DFT results

When ilmenite-type lithium metatantalate (R-3) is calculated with r²SCAN (remark: doubtful), the mean electron mass is 2.89 m_e.
We ran PET-OMat-S (machine-learned potential) on HfSi$_{4}$C$_{5}$ (P3m1) and found that its lowest optical phonon at the zone centre (negative if imaginary) is 54.91 cm⁻¹.
When Ga2ScAlN4 (R3m) is calculated with PBEsol, the volume is 9.6 Å³/atom.
We ran PBEsol on Fe$_{2}$PtPd$_{3}$Ni$_{2}$ intermetallic (Amm2) (under uniaxial strain of +1.2% in the [010] direction) and found that its volume is 13.0 Å³/atom.
We ran MACE-MPA-0 (machine-learned potential) on NiCuIn4 (I422) (remark: without LO-TO splitting) and found that its top optical phonon is 174 cm-1.
We ran r²SCAN on barium tantalum oxide (BaTaO$_{3}$) (Pm-3m) ((111)-plane biaxial strain: +2%) and found that its volume is 14.0 Å³/atom.
We ran LDA on diantimony triselenide (C2/m) and found that its volume is 25.6 Å³/atom. As measured, Sb2Se3 (Pnma) has a volume of 27.09 Å³/atom (diffraction).
When rutile WO2 (P42/mnm) (-0.8% biaxial strain in the (001) plane) is calculated with PBEsol, the strain normal to the (001) plane is 0.548 %.
When nickel digermanide (Cmce) is calculated with SCAN, the density of states within about 0.4 eV of the Fermi level is 0.357 states/eV per atom.
We ran PBE on fluorite-type Al$_{2}$Cu ((111)-plane biaxial strain: +1%) and found that its density of states within about 0.2 eV of the Fermi level is 0.289 states/eV per atom, its mean Fermi velocity is 11.24 10⁵ m/s, its energy relative to the unstrained cell is 1.955 meV/atom and its mean in-plane stress, positive in tension is 1.942 GPa.
We ran GFN1-xTB (tight binding) on Ga$_{4}$P$_{2}$AsSb (I-4) and found that its elastic constant C44 is 40.99 GPa, its Poisson's ratio (Hill average) is 0.284, its Vickers hardness (empirical estimate) is 4.784 GPa, its longitudinal speed of sound in a polycrystal is 4.780 km/s, its transverse speed of sound in a polycrystal is 2.624 km/s and its elastic Debye temperature is 300.9 K.
When NbReS$_{3}$Te (P3m1) is calculated with vdW-DF-C09 (remark: doubtful: it includes the strain energy of another functional's geometry), the energy of formation is -0.73 eV/atom.
When In2AlP3 (Cc) is calculated with HSE03, the computed band gap is 2.09 eV.
We ran revTPSS on cadmium copper oxide (CdCuO$_{2}$) (P4/mmm) and found that its computed band gap is 0.00 eV.
When bismuth sesquioxide (Fd-3m) ((111)-plane biaxial strain: -0.5%) is calculated with r2SCAN+D3(BJ), the energy relative to the unstrained cell is 0.377 meV/atom and the mean in-plane stress, positive in tension is -0.428 GPa.
We ran AM05 on cadmium lead telluride (Cd$_{3}$PbTe$_{4}$) (Amm2) (remark: without LO-TO splitting) and found that its top optical phonon is 141 cm-1.